Computed values

| crystal | space group | case | experiment | method | remark | result |
|---|---|---|---|---|---|---|
| ZrFeAs$_2$ | P4/nmm | neutral $\mathrm{As_{Fe}}$, simulation box of 32 atoms | - | DFT (r2SCAN) | - | DOS within ~0.4 eV of E$_F$ 0.580 states/eV per atom |
| D03 Fe$_3$Ge(110) surface | - | film thickness 8.0 Å | - | DFT (PBEsol) | - | DOS within ~0.2 eV of E$_F$ 0.921 states/eV per atom; spin polarisation of the electronic states near the Fermi level -36.39 %; maximum spin magnetic moment on a single atom 2.634 Bohr magnetons |
| RhZnCuO$_4$ | Imma | - | - | DFT (r2SCAN) | - | cell length a 5.716 Å; b 6.014 Å; c 8.816 Å |
| In$_2$MnZr$_6$ | P-62m | - | - | DFT (LDA) | - | DOS within ~0.4 eV of E$_F$ 1.077 states/eV per atom |
| Ga$_3$InIr$_4$La$_2$ | P-4m2 | $\mathrm{Ru_{Ir}}$ (site 1 of 3), with 12.5% ruthenium | - | HSE12s | - | DOS within ~0.4 eV of E$_F$ 0.382 states/eV per atom |
| MoWS$_2$Se$_2$ | - | free-standing 2D crystal | - | DFT (LDA) | doubtful | electron affinity (EA) 3.91 eV |
| SnS(001) surface | P4/nmm | film thickness 11.8 Å | - | DFT (PBEsol) | - | mean nearest-neighbor separation 2.577 Å; height difference between the highest and lowest nuclei in the film 8.829 Å; minimum atomic pair distance r$_{min}$ 2.575 Å |
| Ca3Zn2Ge4 | C2/m | (010) surface, 8.4 Å film | - | DFT (r2SCAN) | - | vacuum work function 3.42 eV |
| Ni$_5$Ru(010) surface | Pmmn | film thickness 7.5 Å | - | DFT (r2SCAN) | - | magnetic moment 0.94 Bohr magnetons per atom |
| CoY$_6$Sb$_2$ | P-62m | - | - | PET-OMat-S (machine-learned potential) | - | volume 26.8 Å³ per atom |
| AgScAs$_2$ | P4/nmm | - | - | PET-OMat-S (machine-learned potential) | - | wavenumber of the lowest-lying optical phonon at the Brillouin zone centre (negative if imaginary) 43.95 cm⁻¹ |
| A15 IrNb$_3$ | - | - | a = 5.135 Å (experimental value quoted from ICSD 640833) | DFT (PBEsol) | - | cell length a 5.112 Å |
| Ge$_5$Si$_2$ | R3m | neutral $\mathrm{V_{Ge}}$ (site 3 of 10), Si-rich limit, 42-atom supercell | - | PET-OMat-S (machine-learned potential) | doubtful: a label or description may not fit the structure that was computed | formation enthalpy 2.34 eV |
| 8H-ZnS | - | $\mathrm{Nb_{Zn}}$ (site 2 of 4), 1/24 substitution | - | DFT (PBEsol) | doubtful | ΔE$_{sub}$ 2.73 eV |
| chalcopyrite AlAgTe$_2$ | - | $\mathrm{Sn_{Te}}$, 1/16 substitution | - | r²SCAN+SOC | doubtful: it includes the strain energy of another functional's geometry | ΔE$_{sub}$ 2.24 eV |
| MnK$_2$H$_6$ | Fm-3m | - | - | DFT (PBEsol) | - | bulk modulus B$_0$ 16 GPa |
| LiLaAg2P2 | P-3m1 | (10-10) surface, 14.8 Å film | - | DFT (PBEsol) | - | ionisation energy 4.55 eV |
| La2ScTaO7 | Imma | Cd substituting for Sc, 1 in 4 | - | DFT (PBEsol) | - | ΔE$_{sub}$ 7.99 eV |
| NbK$_2$RbO$_4$(100) surface | I-42m | film thickness 14.8 Å | - | hybrid DFT (HSE06) | - | ionisation energy 6.04 eV |
| Rh$_5$Mo$_3$ | Amm2 | $\mathrm{W_{Mo}}$ (site 3 of 3), 1/12 substitution | - | DFT (PBEsol) | - | DOS within ~0.4 eV of E$_F$ 0.779 states/eV per atom |
| Al$_5$Co$_4$V(110) surface | P4/mmm | film thickness 4.0 Å | - | hybrid DFT (HSE06) | - | vacuum work function 4.51 eV |
| Ga$_4$PAsSb$_2$ | Amm2 | neutral $\mathrm{P_{i}}$, simulation box of 32 atoms | - | DFT (r2SCAN) | - | net spin magnetic moment per cell 1 Bohr magnetons; maximum spin magnetic moment on a single atom 0.225 Bohr magnetons |
| Ga$_6$HfSc | P4/mmm | neutral $\mathrm{Hf_{Sc}}$, simulation box of 32 atoms | - | DFT (r2SCAN) | doubtful | DOS within ~0.4 eV of E$_F$ 0.315 states/eV per atom |
| Al$_2$EuGe$_2$ | P-3m1 | neutral $\mathrm{Ge_{Al}}$, simulation box of 30 atoms | - | DFT (r2SCAN) | - | DOS within ~0.4 eV of E$_F$ 1.177 states/eV per atom; spin polarisation of the electronic states near the Fermi level 88.66 %; net spin magnetic moment per cell 41.8 Bohr magnetons; maximum spin magnetic moment on a single atom 6.489 Bohr magnetons |